{"formula": "La2Au4GaSb", "sg": "R-3m", "xc": "PET-MAD-S 1.6 (machine-learned potential)", "C11 [GPa]": 74.99, "C12 [GPa]": 83.43, "C13 [GPa]": 66.71, "C33 [GPa]": 95.08, "C44 [GPa]": 1.01}
{"formula": "BiSbS3", "case": "2D sheet", "xc": "PBE", "remark": "doubtful", "ionization energy [eV]": 6.13}
{"formula": "LaTiO2Se", "sg": "P4/mmm", "xc": "MACE-MPA-0 (machine-learned potential)", "remark": "without LO-TO splitting", "maximum zone-center phonon frequency (no LO-TO splitting) [cm-1]": 348}
{"formula": "ZrTiN2", "sg": "P4/mmm", "case": "uniaxial strain ∥ [001]: +1%", "xc": "PBE", "mean transverse normal strain [%]": -0.199}
{"formula": "In4P2AsSb", "sg": "P-4m2", "case": "at 2 GPa", "xc": "PBEsol", "average volume per atom [Å^3/atom]": 27.4}
{"formula": "BaVS3", "sg": "P63/mmc", "case": "lattice parameters set to BaZrS3 values", "xc": "r2SCAN", "electronic DOS in a window of about ±0.2 eV centered on the Fermi energy [states/eV per atom]": 0.408, "spin polarisation of the electronic states near the Fermi level [%]": 94.16, "maximum spin magnetic moment on a single atom [Bohr magnetons]": 1.314}
{"formula": "GeSi2O6", "sg": "C2", "case": "+2% uniaxial strain along [001]", "xc": "r2SCAN", "lowest optical-branch frequency at the BZ center (negative for an imaginary mode) [cm-1]": 126.2}
{"formula": "InAg7O4", "sg": "C2/m", "xc": "PBE", "electronic DOS in a window of about ±0.4 eV centered on the Fermi energy [states/eV per atom]": 0.080}
{"formula": "CuPt-type InGaP2", "case": "uniaxial strain ∥ [0001]: +1.5%", "xc": "WC", "electron band mass [m_0]": 0.07, "experiment": "InGaP2 (partially ordered, R3m): electron mass 0.08 m_e (film, from linear shift of interface free-electron to acceptor line in GaAs/InGaP2 heterostructure, magneto-photoluminescence)"}
{"formula": "Sc2InN3", "sg": "Immm", "case": "uniaxial strain ∥ [100]: -3.6%", "xc": "PBE", "remark": "without LO-TO splitting", "maximum zone-center phonon frequency (no LO-TO splitting) [cm-1]": 565}
{"formula": "Ge2HfSiN4O2", "sg": "P1", "case": "uniaxial strain ∥ [010]: +2%", "xc": "RPBE", "electron band mass [m_0]": 0.45}
{"formula": "SnTe", "sg": "R-3m", "case": "on the lattice of GeTe", "xc": "PBEsol", "remark": "doubtful", "electronic DOS in a window of about ±0.2 eV centered on the Fermi energy [states/eV per atom]": 0.121}
{"formula": "Pt2CoNiSi8", "sg": "R3m", "xc": "SevenNet-l3i5 (machine-learned potential)", "E_f [eV/atom]": -0.45}
{"formula": "TiCu", "sg": "P-6m2", "xc": "LDA", "average volume per atom [Å^3/atom]": 13.2, "experiment": "TiCu (P4/mmm): volume 14.08 Å³/atom (diffraction)"}
{"formula": "Ta2Nb2AsP3", "sg": "Pmm2", "case": "-2.4% uniaxial strain along [100]", "xc": "optB86b-vdW", "remark": "doubtful: the k-mesh, or the interpolation on it, may be too coarse", "electronic DOS in a window of about ±0.2 eV centered on the Fermi energy [states/eV per atom]": 0.127}
{"formula": "CaSc2Si2", "sg": "P4mm", "xc": "WC", "remark": "doubtful: it includes the strain energy of another functional's geometry", "E_f [eV/atom]": -0.26}